First-principles data

P2Br7Cl11 (P1, triclinic)
functional: r²SCAN+D4
volume per atom: 32 Å3/atom

platinum(II) iodide (PtI2) (P41212, tetragonal)
functional: r²SCAN+rVV10
volume per atom: 32 Å3/atom

lutetium phosphate (LuPO4) (I41/a, tetragonal)
functional: PBE
volume per atom: 11 Å3/atom
experiment: LuPO4 (I41/amd): volume = 11.45 Å³/atom (diffraction)

Ti2Li3Na5S8 (C2/c, monoclinic)
functional: r²SCANh
volume per atom: 21 Å3/atom

YLuSe2F2 (Immm, orthorhombic)
functional: r2SCAN
volume per atom: 25 Å3/atom

CuBa2O2Br (R-3m, rhombohedral)
functional: r²SCAN+rVV10
volume per atom: 26 Å3/atom
experiment: volume = 25.94 Å³/atom (diffraction)

OsNiSb4 (P2/m, monoclinic)
functional: r2SCAN
volume per atom: 22 Å3/atom

AcAl2Si2 (P4/nmm)
functional: r2SCAN
volume per atom: 21 Å3/atom

TiK2BrCl5 (I4mm, tetragonal)
functional: r²SCAN+rVV10
volume per atom: 26 Å3/atom

I-Cu2WS4 (I-42m)
functional: HSEsol
volume per atom: 20 Å3/atom

TlZn2Cd2As3 (P63/mmc, hexagonal)
functional: r²SCAN+rVV10
volume per atom: 24 Å3/atom

Ru2MnLu (Fm-3m, cubic)
functional: r2SCAN
volume per atom: 16 Å3/atom

4H-zinc sulphide (P63mc, hexagonal)
functional: PBE
volume per atom: 20 Å3/atom
experiment: volume = 19.81 Å³/atom (4-layer polytype, diffraction)

Bi2GdO4F (P4/mmm, tetragonal)
functional: r2SCAN
volume per atom: 16 Å3/atom

InNaK2H6 (Fm-3m, cubic)
functional: r²SCANh
volume per atom: 15 Å3/atom

CdIBr (P3m1, trigonal)
functional: r²SCAN+rVV10
volume per atom: 32 Å3/atom